We ran DFT (r2SCAN) on Ca5ZnO6 [P-6m2] (+3% biaxial strain in the (0001) plane) and found that its unit-cell parameter a is 4.067 Å, its c-axis lattice parameter is 13.78 Å, its density is 3.043 g/cm^3, its mean NN distance is 2.236 Å, its shortest Zn–X distance (X in the first shell) is 2.094 Å and its maximum first-shell Zn–neighbour separation r_max is 2.348 Å.

We ran DFT-PBE on hcp yttrium [P6_3/mmc] (at 8 GPa) and found that its unit-cell parameter a is 3.454 Å, its c-axis lattice parameter is 5.425 Å, its density is 5.269 g/cm^3, its mean NN distance is 3.366 Å, its shortest Y–X distance (X in the first shell) is 3.366 Å and its maximum first-shell Y–neighbour separation r_max is 3.454 Å. Measurements on Y (P63/mmc) at ambient pressure find a = 3.647, c = 5.731 Å and a density of 4.47 g/cm³.

We ran DFT-PBEsol on Ti3Nb2N5 [R-3m] and found that its unit-cell parameter a is 3.005 Å, its c-axis lattice parameter is 37.52 Å, its density is 6.781 g/cm^3, its mean NN distance is 2.127 Å, its shortest N–X distance (X in the first shell) is 2.094 Å and its maximum first-shell N–neighbour separation r_max is 2.197 Å.

We ran DFT-PBEsol on In3Al3PAs5 [Cm] (uniaxial strain ∥ [001]: -4.5%) and found that its unit-cell parameter a is 18.34 Å, its b-axis lattice constant is 4.144 Å, its c-axis lattice parameter is 7.887 Å, its density is 4.713 g/cm^3, its mean NN distance is 2.466 Å and its shortest In–X distance (X in the first shell) is 2.555 Å.

We ran DFT-PBEsol on ordered Mg0.5Zn0.5SiO3 [Cm] (uniaxial strain ∥ [010]: +2%) and found that its unit-cell parameter a is 12.60 Å, its b-axis lattice constant is 2.956 Å, its c-axis lattice parameter is 5.601 Å, its density is 3.915 g/cm^3, its mean NN distance is 1.711 Å and its shortest Si–X distance (X in the first shell) is 1.603 Å.

When a two-dimensional structure of Sn2NBr (+0.8% in-plane uniaxial strain perpendicular to the shortest lattice vector) is calculated with DFT-PBE, the unit-cell parameter a is 3.675 Å, the b-axis lattice constant is 4.780 Å, the mean NN distance is 2.386 Å, the vertical height h between the lowest and highest atoms is 8.616 Å, the shortest N–X distance (X in the first shell) is 2.226 Å and the maximum first-shell N–neighbour separation r_max is 2.291 Å.

We ran DFT-PBEsol on spinel magnesium orthogermanate and found that its unit-cell parameter a is 8.260 Å, its density is 4.366 g/cm^3, its mean NN distance is 1.868 Å, its shortest O–X distance (X in the first shell) is 1.790 Å and its maximum first-shell O–neighbour separation r_max is 1.790 Å. In experiments on Mg2GeO4 (Fd-3m), a = 8.255 Å (spinel) and the density is 4.389 g/cm³ (spinel, single crystal, 298 K).

When zinc-blende boron monophosphide is calculated with DFT-PBEsol, the unit-cell parameter a is 4.521 Å, the density is 3.004 g/cm^3 and the mean NN distance is 1.957 Å. Measurements on it find a = 4.538 Å and a density of 2.94 g/cm³ (zincblende).